formula  space group  case  method  remark  result  expt.
C24H18N6  #2  at 1.5 GPa  r2SCAN+D3(BJ)  -  volume 8.8 Å³/atom  C24H18N6 (P-1) at ambient pressure: volume = 10.20 Å³/atom (298 K, diffraction)
ordered Al0.5Ga0.5Te  #129  -  PET-OMat-S (machine-learned potential)  -  volume 25.7 Å³/atom  -
Ba4Ge2N4Br2ICl  P1  -  SCAN  -  computed smallest direct gap 3.217 eV  -
Cr  Im-3m  +6.75% shear strain between [001] and [110]  ADP (force field)  -  energy relative to the unstrained cell 21.77 meV/atom; shear stress 9.708 GPa  -
Cu3Ag5  #10  -  HISS  -  computed band gap 0.00 eV  -
ordered Hf0.5Zr0.5TiAs  #63  -  AM05  doubtful: it includes the strain energy of another functional's geometry  energy relative to the I4mm order -0.586 meV/atom  -
BaSrCa2As2O  I4mm  -  HSE06  -  computed band gap 1.46 eV  -
WVS3Se  #156  -  rVV10  -  computed band gap 0.00 eV  -
ordered Mg0.5Cd0.5Te  #1  ordering with Cm symmetry, 58% of pairs unlike  PBEsol  -  energy relative to the Pmc21 order -0.479 meV/atom  -
CoTiY2Si2  #115  -  HSE06  -  net moment 0.34 μB/atom  -
β-trigermanium tetranitride  -  +3% biaxial strain parallel to (11-20)  r2SCAN  -  mean electron mass 0.23 m_e  -
Pd3Au  #65  -  optB88-vdW  -  density of states within about 0.2 eV of the Fermi level 1.527 states/eV per atom; mean Fermi velocity 2.574 10⁵ m/s  -
HfBr2I2  #65  -  r2SCAN+D3(BJ)  -  energy of formation -1.53 eV/atom  -
LaSr5N4  #12  -  r2SCAN  -  lattice constant a 16.63 Å; lattice constant b 3.797 Å; lattice constant c 7.775 Å; density 4.358 g/cm³; mean distance to the nearest neighbour 2.563 Å; β of the conventional cell 100.8 °  -
Sc2MnAuC  P4/mmm  -  PBEsol  not the ground state  volume 15.1 Å³/atom  -
C4H4N8  #14  at 0.5 GPa  HSE06+D3  -  computed smallest direct gap 3.626 eV  -
AgCu2MnSe4  Fmm2  -  MACE-MPA-0 (machine-learned potential)  -  volume 23.0 Å³/atom  -
TiNbCo4  Pmma  -  PBEsol  -  volume 11.9 Å³/atom  -
Sn2Si2CGe3  #35  [001], [010] shear strain component = +3%  HSE06  -  computed band gap 0.00 eV  -
ordered LaPd2As1.5Sb0.5  #115  -  PET-OMat-S (machine-learned potential)  without LO-TO splitting  top optical phonon 225 cm-1  -
AuSrP  #119  -  HSE06  without LO-TO splitting  top optical phonon 323 cm-1  -
ZnAgCuBr4  #1  ordering with P1 symmetry, 67% of pairs unlike  r2SCANh  -  computed band gap 2.30 eV  -
double perovskite barium zinc tungstate  -  -  PBEsol  -  volume 13.2 Å³/atom  volume = 13.37 Å³/atom (diffraction)
InYSe3  #160  -  SG4  doubtful: it includes the strain energy of another functional's geometry  energy of formation -1.13 eV/atom  -
ZrSnSe4  -  sheet, -0.5% biaxial strain in its plane  LDA  doubtful  work function 6.14 eV  -
Mg2BaO3  #71  -  HSE06  -  lattice constant a 3.576 Å; lattice constant b 4.170 Å; lattice constant c 10.58 Å; density 4.923 g/cm³; mean distance to the nearest neighbour 2.150 Å  -
BiHg3I3  #6  [010] axis strained uniaxially by -1.5%  r2SCAN  -  volume 40.7 Å³/atom  -
ordered K2LiAl0.5Ga0.5P2  #23  +0.75% biaxial strain parallel to (001)  PBEsol  -  mean electron mass 0.66 m_e  -
ordered PtIn0.75Ga0.25  #139  -  PET-OMAD-S (machine-learned potential)  without LO-TO splitting  top optical phonon 197 cm-1  -
InHgAs  #12  -  WC  -  density of states within about 0.2 eV of the Fermi level 0.323 states/eV per atom  -
Ti3Ru4Ni2Al3  P3m1  -  LDA  doubtful: it includes the strain energy of another functional's geometry  energy of formation -0.71 eV/atom  -
nickel monogermanide (NiGe)  #194  -  AM05  -  reflectance at 589 nm 57.70 %; refractive index at 589 nm 2.623; extinction coefficient at 589 nm 3.417; refractive index at 193 nm 1.267; extinction coefficient at 193 nm 2.354  -